Computed values

crystal & symmetry & case & method & remark & result & experimental value \\
\hline
ordered Hf₀.₂₅Zr₀.₇₅N & Cmmm, orthorhombic & - & rSCAN & doubtful: it includes the strain energy of another functional's geometry & E_f -2.01 eV/atom & - \\
AsSbSe₂Te & - & two-dimensional structure, parallel bilayer, Se-on-As stacking & HSE06@PBE & doubtful & calculated min. direct gap 0.960 eV & - \\
AgNiPdSn & P3m1 & - & GGA-PBEsol & - & volume per atom 17.9 Å^3/atom & - \\
Ta3Nb3C2N4 & Pmm2 & 2 + 2 superlattice & DFT-LDA & - & volume per atom 10.7 Å^3/atom & - \\
ordered BeI₀.₂₅Br₁.₅Cl₀.₂₅ & Pm, monoclinic & superlattice, 1/1 stacking & HSE06@PBE & - & calculated band gap 5.96 eV & - \\
indium(II) selenide (InSe) & - & two-dimensional structure & r²SCAN+D3(BJ) & - & IP 6.30 eV & - \\
face-centered cubic iridium & - & - & LDA (VWN) & - & density of states within about 0.4 eV of the Fermi energy 0.929 states/eV per atom; Drude plasma energy ħω_p averaged over directions 10.74 eV; ⟨ρλ⟩ (orientational average) 3.665 10⁻¹⁶ Ω m² & Ir (Fm-3m): product of resistivity and mean free path = 3.8 10⁻¹⁶ Ω m² (film, 295 K, by Fuchs' model, Fuchs-Sondheimer fit of resistivity against thickness) \\
CoFe & P-6m2, hexagonal & - & SevenNet-l3i5 (machine-learned potential) & - & volume per atom 11.0 Å^3/atom & CoFe (Pm-3m): volume = 11.66 Å³/atom (diffraction) \\
ordered Ga₁.₅Al₀.₅NSb & Cm, monoclinic & - & MACE-MPA-0 (machine-learned potential) & - & Voigt–Reuss–Hill shear modulus 16.61 GPa; Young's modulus (Voigt–Reuss–Hill average) 44.67 GPa; frequency of the highest optical mode at Γ in the computed cell 698.1 cm^-1; VRH Poisson's ratio 0.345; longitudinal wave velocity of the polycrystalline aggregate 3.578 km s⁻¹; transverse sound velocity vt of the polycrystalline aggregate 1.741 km s⁻¹ & - \\
MoSe2 & - & sheet, two layers, turned 180°, Se over Mo & DFT-LDA & - & interlayer binding energy Eb of the two sheets 0.225 J/m² & - \\
ordered Rb₀.₂₅Na₀.₂₅Li₀.₅Se & P-6m2, hexagonal & superlattice, 1/1 stacking & PBE+D3(BJ) & - & CBM effective mass 0.56 m₀ & - \\
ZrSSe & - & two-dimensional structure, bilayer, one layer rotated by 180°, S directly above S & DFT-LDA & - & IP 5.91 eV & - \\